compound	symmetry	case	theory	remark	volume [Å³/atom]	measured
Fe2MnPd4Pt5	Pmm2	-	PBEsol	-	14.2	-
AlBiFe6N2	Fm-3m	-	PET-OMat-S (machine-learned potential)	-	11.8	-
In2Ni3Sb2	Cm	(010)-plane biaxial strain: -1.5%	PET-OMat-S (machine-learned potential)	-	17.9	-
NaPSn	P63mc	-	r²SCAN	-	25.6	-
Ba2O6SnTi	P4/mmm	-	PBE	-	13.9	-
AuCuIn	Imma	-	PET-MAD-S 1.6 (machine-learned potential)	-	17.4	-
Al3C6Zr4	P63/mmc	-	r²SCAN	-	12.3	-
Ge2Pd2Ru3Si3	Cmmm	at p = 1.5 GPa	r2SCAN+D3(BJ)	-	13.2	-
PF4I	P4/nmm	-	PET-MAD-S 1.6 (machine-learned potential)	-	20.6	-
Ga2GeTe4	I-4m2	at p = 4 GPa	MACE-MPA-0 (machine-learned potential)	-	25.9	-
Ti2N2IBr	Pmm2	-	SevenNet-0+D3(BJ) (machine-learned potential)	-	19.0	-
MoNbS6V2	R3	(0001)-plane biaxial strain: +1.5%	r²SCAN	doubtful: it relaxed to a cell whose proportions differ from the given one's by over 8%	17.6	-
cubic lithium bismuthide	-	under uniaxial strain of -2.25% in the [111] direction	r²SCAN	-	18.6	-
CuPd2Sn	P-6m2	-	PET-OMat-S (machine-learned potential)	-	18.3	-
CN4Ti4V	R3m	under uniaxial strain of +1% in the [0001] direction	PBE	-	9.5	-
scandium aluminate (ScAlO3)	I4/mcm	-	PBEsol	-	9.3	ScAlO3 (Pnma): volume = 9.30 Å³/atom (293 K, diffraction)